DFT results

vdW-DF-cx predicts that LiKAl$_{2}$S$_{4}$ (space group I-4) has a hole conductivity effective mass (directional harmonic mean) of 2.041 m_e.

rev-vdW-DF2 gives Ga4Al3Sb7 (space group R3m) (remark: doubtful: it includes the strain energy of another functional's geometry) a heat of formation of -0.1 eV/atom.

HISS predicts that SnB$_{2}$TiO$_{6}$ (space group R-3) (+1.6% (11-20) biaxial strain, out-of-plane dimension fixed) has a calculated electronic band gap of 3.9 eV.

HSE06 predicts that W$_{2}$NiAl$_{3}$ (space group R-3m) has a c$_{33}$ of 497.3 GPa, a c$_{44}$ of 139.6 GPa, a ν$_{VRH}$ of 0.221, an isotropic aggregate V$_{P}$ of 6.252 km/s, a v$_{t}$ (polycrystal) of 3.740 km/s and a θ$_{D}$ from the mean sound velocity of 516.8 K.

HSE06+D3(BJ) predicts that BiSb$_{3}$Te$_{4}$I$_{4}$ (space group P3m1) has a calculated electronic band gap of 1.2 eV.

r2SCAN predicts that BaSrPt$_{2}$Ga$_{2}$ (space group P-3m1) has an ab-plane electron-phonon resistivity at room temperature of 24.69 uOhm cm, a ρ$_{ph}$(300 K) along c of 96.57 uOhm cm, an electron-phonon coupling constant λ of 0.566 and an electron mean free path at room temperature of 4.987 nm.

LDA gives Na$_{2}$SnZrSe$_{4}$ (space group P2/m) a frequency of the lowest Γ-point optical mode (negative values denote imaginary frequencies) of 54.86 cm⁻¹.

HSE06 gives MgMoN2 (space group P63/mmc) (-1% uniaxial strain along [0001]) a volume per atom of 9 Å3/atom. Experiment gives unstrained MgMoN2 (P63/mmc) a volume of 9.68 Å³/atom (298 K, diffraction).

PBEsol predicts that AlB$_{2}$ (space group P6/mmm) (remark: without LO-TO splitting) has an ω$_{max}$(Γ) of 987 cm⁻¹. Experimentally, AlB2 (P6/mmm) has a highest zone-centre phonon of 980 cm⁻¹ (hexagonal AlB2-type, Raman scattering).

WC gives LiK$_{2}$BiBr$_{6}$ (space group R3) an electron band mass of 0.76 m_e.

HSE06 predicts that LaSi$_{2}$ (space group P6/mmm) has an average DOS within approximately ±0.4 eV of the Fermi level of 0.531 states/eV per atom.

PBEsol+DMFT gives L21 Co$_{2}$MnTi a largest screened d-shell local moment in the paramagnetic phase of 3.522 μ_B and a largest instantaneous d-shell magnetic moment of 3.682 μ_B.